Task: estimate the DFT-r2SCAN result for Cu<sub>3</sub>In<sub>3</sub>O<sub>8</sub> (P2<sub>1</sub>/c).
Answer: theoretical band gap 0.71 eV

Q: What does DFT-r2SCAN give for NdCoC<sub>2</sub> (Cc) (remark: 4f levels left out)?
A: The theoretical band gap is 0.00 eV.

Q: What does DFT-r2SCAN give for CaYRh<sub>2</sub>Zn (Imm2)?
A: The theoretical band gap is 0.00 eV.

Task: estimate the DFT-r2SCAN result for CaCu2O4 (Pmna).
Answer: theoretical band gap 1.16 eV

Task: estimate the r²SCAN+U result for La<sub>2</sub>Mo<sub>2</sub>O<sub>7</sub> (I4<sub>1</sub>/a).
Answer: theoretical band gap 0.77 eV

Task: estimate the r²SCAN+rVV10 result for PtSeS (P3m1).
Answer: theoretical band gap 0.24 eV

Task: estimate the DFT-r2SCAN result for vesignieite BaCu<sub>3</sub>V<sub>2</sub>O<sub>8</sub>(OH)<sub>2</sub> (C2/m).
Answer: theoretical band gap 1.01 eV

Q: What does DFT-r2SCAN give for NaGdMgWO6 (P21)?
A: The theoretical band gap is 3.88 eV.

Q: What does DFT-r2SCAN give for BiSc<sub>2</sub>MoO<sub>8</sub> (Cmmm)?
A: The theoretical band gap is 0.00 eV.

Task: estimate the DFT-r2SCAN result for YAlTiO5 (Pbam).
Answer: theoretical band gap 3.93 eV

Task: estimate the r²SCAN+rVV10 result for Ag<sub>2</sub>AlSbTe<sub>4</sub> (I-4).
Answer: theoretical band gap 0.81 eV

Q: What does r²SCAN+U+rVV10 give for NaFeCl4 (P212121)?
A: The theoretical band gap is 2.76 eV.

Task: estimate the DFT-r2SCAN result for Cu<sub>2</sub>HgSiTeS<sub>3</sub> (Cm).
Answer: theoretical band gap 0.52 eV

Task: estimate the r²SCAN+rVV10 result for In<sub>2</sub>GaAs<sub>3</sub> (I-4m2).
Answer: theoretical band gap 0.25 eV

Task: estimate the r²SCAN+U result for Li<sub>2</sub>CrF<sub>6</sub> (P2<sub>1</sub>/c).
Answer: theoretical band gap 1.14 eV

Task: estimate the DFT-r2SCAN result for ZnMnCr<sub>4</sub>S<sub>8</sub> (F-43m).
Answer: theoretical band gap 0.99 eV

Q: What does r²SCAN+rVV10 give for Sr(H2PO2)2 (C2/c)?
A: The theoretical band gap is 5.94 eV.

Task: estimate the DFT-r2SCAN result for Mg<sub>4</sub>Sb<sub>2</sub>O<sub>9</sub> (P-3c1).
Answer: theoretical band gap 3.73 eV

Task: estimate the DFT-r2SCAN result for monoclinic Ba<sub>2</sub>BiSbO<sub>6</sub>.
Answer: theoretical band gap 2.28 eV

In the lab, AgCrSe2 (R3m) shows a band gap of 0.5 eV (ordered layered phase, single crystal, optical conductivity from reflectivity).
Task: estimate the DFT-r2SCAN result for AgCrSe<sub>2</sub> (R3m).
Answer: theoretical band gap 0.43 eV

Q: What does r²SCAN+U give for Rb2NaCrF6 (Fm-3m)?
A: The theoretical band gap is 4.10 eV.

Task: estimate the DFT-r2SCAN result for tetragonal KCuF<sub>3</sub> (I4/mcm).
Answer: theoretical band gap 1.26 eV

Task: estimate the r²SCAN+U+rVV10 result for CoCl<sub>2</sub>·2H<sub>2</sub>O (C2/m).
Answer: theoretical band gap 3.42 eV

Q: What does DFT-r2SCAN give for Nb<sub>5</sub>S<sub>4</sub> (I4/m)?
A: The theoretical band gap is 0.00 eV.